DFT results

According to SCAN+rVV10, a Bi_S center (site 2 of 3) in S3Ti in P2_1/m (1 out of 24) (remark: doubtful: the cell isn't fully relaxed) has a net spin magnetization integrated over the cell of 1.077 Bohr magnetons and a max. atomic spin moment m_s of 0.236 Bohr magnetons.
According to DFT (LDA), SiSbTe3 in R-3 has a computed lowest direct bandgap of 0.447 eV. In the lab, it shows a band gap of 0.6 eV (powder, optical absorption edge).
At the DFT (r2SCAN) level, Ge substituting for C (site 4 of 4) in Ta7NbC4 in P3m1 (1 in 16) (remark: doubtful) shows a substitution energy E_sub of 5.2 eV.
At the AM05 level, a (1 1 0) slab of L21 AlHfPd2 (9.0 Å thick film) shows a density of states within about 0.2 eV of the Fermi energy of 0.572 states/eV per atom.
According to HSE06+D3, a 2D slab of HfSSe3Ti in C2/m (1 monolayer) has a cleavage energy of 0.3 J/m^2.
At the DFT (PBEsol) level, AsBa2OPZn2 in Cm shows an electron effective mass of 0.29 m0.
At the MEAM (force field) level, NiPd3 in I4/mmm shows a volume of 14 A^3/atom.
At the DFT (r2SCAN) level, the (100) surface of HfCo2Al5 in I4/mmm (7.9 Å film) shows a workfunction of 4.5 eV.
At the DFT (r2SCAN) level, a V_Cu⁰ center (12-fold site) in AlCu5P in P4/mmm (supercell of 28 atoms) shows a density of states within about 0.4 eV of the Fermi energy of 0.321 states/eV per atom.
At the DFT (PBEsol) level, I9Ni2Pt in P3 shows a ΔH_f of -0.2 eV atom⁻¹.
According to hybrid DFT (HSE06), a V_P⁰ center (site 3 of 5) in AlIn5NP5 in Cm (supercell of 24 atoms) has a computed HOMO-LUMO gap of 0.000 eV.
At the DFT (PBEsol) level, a (1 0 0) slab of S3Se2Zn5 in Imm2 (3.9 Å thick film) shows an electron affinity (EA) of 3.3 eV.